Computed values

Co7Ag (Fm-3m) (on the lattice of Co7Cu) was studied in HSE06 hybrid DFT, where its density of states within about 0.2 eV of the Fermi energy equals 0.306 states/eV per atom, its spin polarization near E$_{F}$ equals -27.88 % and its largest atomic spin magnetic moment equals 2.124 Bohr magnetons.
Within r2SCAN meta-GGA, MnSnAl (P4$_{2}$/mmc, tetragonal) is found to have a density of states within about 0.2 eV of the Fermi energy of 0.412 states/eV per atom, a spin polarization near E$_{F}$ of 15.70 % and a largest atomic spin magnetic moment of 2.924 Bohr magnetons.
CdScAu$_{2}$Si$_{2}$ (P-6m2, hexagonal) was studied in HSE06 hybrid DFT, where its density of states within about 0.2 eV of the Fermi energy equals 0.264 states/eV per atom, its G$_{VRH}$ equals 48.57 GPa, its Hill-averaged Young's modulus equals 126.5 GPa, its c$_{11}$ equals 200.9 GPa, its c$_{12}$ equals 94.59 GPa and its c$_{13}$ equals 69.10 GPa.
Ag$_{2}$AsS$_{3}$ (Imm2, orthorhombic) (-4.5% (100) biaxial strain) was studied in DFT-LDA (remark: doubtful: the average over energy may be far from the value at the Fermi level itself, and can even change the other way), where its density of states within about 0.2 eV of the Fermi energy equals 0.620 states/eV per atom.
Within HSE12, HfTiP (P-62m) is found to have a density of states within about 0.2 eV of the Fermi energy of 0.390 states/eV per atom.
Pt3Rh (P-6m2) (on the lattice of Pt3Au) was studied in WC, where its density of states within about 0.2 eV of the Fermi energy equals 1.974 states/eV per atom, its average v$_{F}$ equals 2.885 10⁵ m/s and its largest atomic spin magnetic moment equals 0.001 Bohr magnetons.
Mg$_{3}$Sc$_{4}$Rh (P4/mmm, tetragonal) was studied in DFT-LDA, where its density of states within about 0.2 eV of the Fermi energy equals 1.033 states/eV per atom and its largest atomic spin magnetic moment equals 0.000 Bohr magnetons.
MgNi$_{2}$Ga (P4/mmm, tetragonal) (with the lattice vectors of MgPt$_{2}$Ga) was studied in DFT (PBEsol), where its density of states within about 0.2 eV of the Fermi energy equals 0.572 states/eV per atom, its average v$_{F}$ equals 4.558 10⁵ m/s and its largest atomic spin magnetic moment equals 0.000 Bohr magnetons.
Within r²SCAN+rVV10, LaPt3Cu2 (P6/mmm) is found to have a density of states within about 0.2 eV of the Fermi energy of 0.442 states/eV per atom.
Within LDA+SOC, cubic ZrC (-1.5% (110) biaxial strain) is found to have a density of states within about 0.2 eV of the Fermi energy of 0.150 states/eV per atom and an average v$_{F}$ of 5.310 10⁵ m/s.
Within TM, Mn$_{3}$HgTe$_{4}$ (Pm, monoclinic) (remark: not the ground state) is found to have a density of states within about 0.2 eV of the Fermi energy of 0.065 states/eV per atom, a spin polarization near E$_{F}$ of -20.57 % and a largest atomic spin magnetic moment of 4.386 Bohr magnetons.
Sn$_{2}$ZnN (C2/m, monoclinic) was studied in HSE06 hybrid DFT, where its density of states within about 0.2 eV of the Fermi energy equals 0.244 states/eV per atom and its average v$_{F}$ equals 9.875 10⁵ m/s.
Within HISS, Mg5In (R32) is found to have a density of states within about 0.2 eV of the Fermi energy of 0.344 states/eV per atom.
ordered Ca$_{0.5}$Sr$_{1.5}$Zn (P4mm, tetragonal) (with the lattice vectors of BaSr$_{3}$Zn$_{2}$) was studied in HISS, where its density of states within about 0.2 eV of the Fermi energy equals 0.905 states/eV per atom.
Zr$_{2}$AlC MAX phase was studied in WC, where its density of states within about 0.2 eV of the Fermi energy equals 0.335 states/eV per atom.
Within WC, HfNb2N (P4/nmm) (remark: doubtful: the average over energy may be far from the value at the Fermi level itself, and can even change the other way) is found to have a density of states within about 0.2 eV of the Fermi energy of 0.807 states/eV per atom.
MoRu$_{2}$Ni (P-6m2, hexagonal) (external pressure of 6 GPa) was studied in MS1, where its density of states within about 0.2 eV of the Fermi energy equals 1.175 states/eV per atom and its average v$_{F}$ equals 3.374 10⁵ m/s.
CaN$_{2}$ (I4/mmm, tetragonal) (with the lattice vectors of SrN$_{2}$) was studied in r2SCAN meta-GGA, where its density of states within about 0.2 eV of the Fermi energy equals 0.508 states/eV per atom, its average v$_{F}$ equals 4.843 10⁵ m/s, its Drude plasma energy ħω_p averaged over directions equals 4.750 eV, its ω$_{p}$ (basal plane) equals 3.929 eV, its intraband plasma frequency ω$_{p}$ (E ∥ c) equals 6.066 eV and its orientationally averaged ρλ figure of merit equals 11.81 10⁻¹⁶ Ω m².
Within HSE06 hybrid DFT, Hf$_{3}$BC$_{3}$ (P4/mmm, tetragonal) is found to have a density of states within about 0.2 eV of the Fermi energy of 0.144 states/eV per atom.
Within r2SCAN meta-GGA, TiPdAuIn (F-43m, cubic) (with the lattice vectors of TiPdCuIn) is found to have a density of states within about 0.2 eV of the Fermi energy of 0.515 states/eV per atom, an average v$_{F}$ of 4.641 10⁵ m/s, a Drude plasma energy ħω_p averaged over directions of 4.507 eV and an orientationally averaged ρλ figure of merit of 12.40 10⁻¹⁶ Ω m².
TiAg2In (F-43m) (on the lattice of ZrAg2In) was studied in HSE06 hybrid DFT, where its density of states within about 0.2 eV of the Fermi energy equals 0.517 states/eV per atom and its average v$_{F}$ equals 3.854 10⁵ m/s.
Ti$_{3}$Cu$_{4}$ (I4/mmm, tetragonal) (under uniaxial strain of +1% in the [001] direction, other dimensions fixed) was studied in HSE06 hybrid DFT, where its density of states within about 0.2 eV of the Fermi energy equals 0.309 states/eV per atom, its spin polarization near E$_{F}$ equals -3.24 %, its largest atomic spin magnetic moment equals 0.581 Bohr magnetons, its E$_{strained}$ − E$_{unstrained}$ equals 0.838 meV/atom and its uniaxial tensile stress (negative in compression) equals 1.998 GPa. In experiments on unstrained Ti3Cu4 (I4/mmm), the ordered moment is 0.17 μB (single crystal, for Ti, 5 K, single-crystal neutron diffraction).
Within MS1, Mg6RhIn2 (P-62m) is found to have a density of states within about 0.2 eV of the Fermi energy of 0.326 states/eV per atom.
Within HSE06 hybrid DFT, VW$_{3}$N$_{4}$ (Amm2, orthorhombic) (with the lattice vectors of TaW$_{3}$N$_{4}$) is found to have a density of states within about 0.2 eV of the Fermi energy of 0.442 states/eV per atom.